Calculated properties

Task: estimate the DFT-HSE06 result for NaB2AsO6 (R-3).
Answer: computed band gap Eg 5.84 eV

Task: estimate the r2SCAN+D4 result for fluorite-type HgF₂.
Answer: computed band gap Eg 1.50 eV

Task: estimate the r2SCAN+rVV10 result for SrTe₃ (Cmcm).
Answer: computed band gap Eg 0.00 eV

Task: estimate the r2SCAN+rVV10 result for In₂Nb₃Br₉ (C2/m).
Answer: computed band gap Eg 0.98 eV

Task: estimate the DFT-HSE06 result for RaHfSeS₂ (Ima2).
Answer: computed band gap Eg 1.49 eV

Task: estimate the r2SCAN+rVV10 result for Pd₂SnTe₃Se₃ (R3).
Answer: computed band gap Eg 0.00 eV

Q: What does HSE06+D3 give for PtSbAs (P2₁3)?
A: The computed band gap Eg is 0.63 eV.

Q: What does DFT-r2SCAN give for hexagonal Li3P (P63/mmc)?
A: The computed band gap Eg is 1.10 eV.

Q: What does DFT-HSE06 give for K₂(ClF₄)(HF₂) (P2₁/c)?
A: The computed band gap Eg is 5.94 eV.

Task: estimate the DD-r2SCANH result for berlinite (AlPO4) (P3121).
Answer: computed band gap Eg 10.56 eV
In experiments on AlPO4 (phase not stated), the optical gap is 8.1 eV.

Q: What does DFT-r2SCAN give for PtGeP (P2₁/c)?
A: The computed band gap Eg is 0.00 eV.

Task: estimate the DFT-HSE06 result for Tl₂HfF₆ (F4̄3m).
Answer: computed band gap Eg 5.12 eV

Task: estimate the DFT-HSE06 result for TiSnO₃ (P3̄1m).
Answer: computed band gap Eg 2.90 eV
When TiSnO3 (R-3) is measured, the band gap is 1.82 eV (powder, diffuse reflectance).

Q: What does DFT-HSE06 give for AlSBr (Pca2₁)?
A: The computed band gap Eg is 4.95 eV.

Q: What does r2SCAN+D4 give for LiSc(CN2)2 (P2/m)?
A: The computed band gap Eg is 2.19 eV.

Q: What does r2SCAN+rVV10 give for Cr₂S₂ICl (Pmm2)?
A: The computed band gap Eg is 0.81 eV.

Q: What does DFT-HSE06 give for AuCl (P4₂/ncm)?
A: The computed band gap Eg is 2.82 eV.

Task: estimate the DFT-r2SCAN result for Zr₂PTe₂ (R3̄m).
Answer: computed band gap Eg 0.00 eV

Q: What does DFT-HSE06 give for BiAlO₄ (I4₁md)?
A: The computed band gap Eg is 1.32 eV.

Q: What does DFT-PBE give for SrCdPb6 (Fm-3m)?
A: The computed band gap Eg is 0.00 eV.

Task: estimate the DFT-HSE06 result for scheelite LuVO₄.
Answer: computed band gap Eg 4.17 eV
Experimentally, LuVO4 (I41/amd) has a band gap of 3.87 eV (luminescence excitation spectra).

Task: estimate the DD-r2SCANH with spin-orbit coupling result for Pb₅Bi₂O₄F₈ (Imm2).
Answer: computed band gap Eg 2.97 eV

Q: What does DFT-HSE06 give for Ba₂SrUO₆ (R3̄)?
A: The computed band gap Eg is 4.22 eV.

Task: estimate the DFT-r2SCAN result for Ti₃Si (Pm3̄n).
Answer: computed band gap Eg 0.00 eV